DFT results

[r²SCAN+U] Ba2MnTeO6 (Fm-3m): formation energy = -2.41 eV/atom
[r²SCAN] Ba2Mn2ZnAs2O2 (I4/mmm): largest atomic moment = 3.95 μB, magnetisation = 0.00 T, lead of parallel spins over the best other order = -466.9 meV per magnetic atom
[PBEsol+DMFT at 600 K, paramagnetic] Rb₉Cr₂P₄H₅ (C2/m, monoclinic), double counting: following, kelvin: 600: paramagnet's gap by DMFT = 0.0 eV, mass enhancement by DMFT = 1.7, electronic heat capacity coefficient γ by DMFT, per formula unit = 47.8 mJ/(mol K²), paramagnet's largest lasting local moment along one axis by DMFT = 0.8 μB, largest instantaneous local moment along one axis by DMFT = 2.06 μB
[r²SCAN+rVV10] Sr₃P₂S₈ (Cm, monoclinic): density = 3.15 g/cm³, cohesive energy = 4.29 eV/atom
[r²SCAN] Fe(OH)3 (R3c): volume = 7.8 Å³/atom
[r²SCAN] La₉Mn₂I₈ (P3̄m1, trigonal): largest atomic moment = 3.04 μB, magnetisation = 0.00 T, size of the spin polarisation at Fermi level = 0.0 %
[r²SCAN+rVV10] UNBr (Pmmn): largest atomic moment = 1.61 μB, magnetisation = 0.00 T, lead of parallel spins over the best other order = -47 meV per magnetic atom
[G0W0 from r²SCAN] chalcopyrite AgGaS₂: theoretical excess of the least direct gap over the band gap by G0W0, before the exciton = 0.00 eV
[r²SCAN+rVV10] HfIBr (Pnma): net magnetic moment = 0.00 μB/atom
[HSE] vacancy-ordered double perovskite Cs₂HfBr₆: theoretical band gap = 4.39 eV
[r²SCAN+U] RhO(OH) (Pmn2₁, orthorhombic): density = 6.85 g/cm³, energy above competing phases = -69 meV/atom
[HSE] SmFeO3 (R3c): volume = 11.7 Å³/atom; vs experiment: SmFeO3 (Pnma): volume 11.64 Å³/atom (296 K, diffraction)
[r²SCAN] Ba₂Cd(BO₃)₂ (R3̄m, rhombohedral): density = 5.61 g/cm³, energy above competing phases = 8 meV/atom, cohesive energy = 5.83 eV/atom
[r²SCAN] SrNiAs (P63/mmc): net magnetic moment = 0.08 μB/atom
[r²SCAN+D4] PSOF₇ (P1̄, triclinic), nonmagnetic calculation: formation energy = -2.32 eV/atom
[r²SCAN+rVV10] LiMnScSe₃ (P6₃22, hexagonal): formation energy = -1.49 eV/atom
[r²SCAN] FeMoO₄ (F4̄3m, cubic): largest atomic moment = 3.36 μB, magnetisation = 0.31 T, lead of parallel spins over the best other order = 27 meV per magnetic atom
[r²SCAN] PaCl4F (I4/m): formation energy = -2.49 eV/atom
[GGA-PBE] CrGeTe₃ (R3̄, rhombohedral): density = 5.37 g/cm³, energy above competing phases = -14 meV/atom, cohesive energy = 3.18 eV/atom; vs experiment: density 6.091 g/cm³ (trigonal, 293 K, calculated from X-ray cell)
[PBEsol+DMFT at 600 K with a fixed double counting, paramagnetic] Li₅Co₃As₄ (P4̄2m, tetragonal), double counting: fixed, kelvin: 600: paramagnet's gap by DMFT = 0.0 eV, mass enhancement by DMFT = 1.5, electronic heat capacity coefficient γ by DMFT, per formula unit = 38.6 mJ/(mol K²), paramagnet's largest lasting local moment along one axis by DMFT = 0.4 μB, largest instantaneous local moment along one axis by DMFT = 1.49 μB
[r²SCAN+rVV10] FeO₂H (P2/c, monoclinic): density = 4.16 g/cm³, energy above competing phases = 66 meV/atom, cohesive energy = 4.66 eV/atom; vs experiment: FeO2H (goethite (α), Pnma): density 4.3 g/cm³ (natural mineral)
[r²SCAN+U] Ba₂MnIrO₆ (P3̄m1, trigonal): formation energy = -2.19 eV/atom
[HSE] double perovskite NaLaMgWO₆ (C2/m, monoclinic): net magnetic moment = 0.00 μB/atom
[r²SCAN+rVV10] GaSbO₄ (I4₁md, tetragonal): volume = 10.7 Å³/atom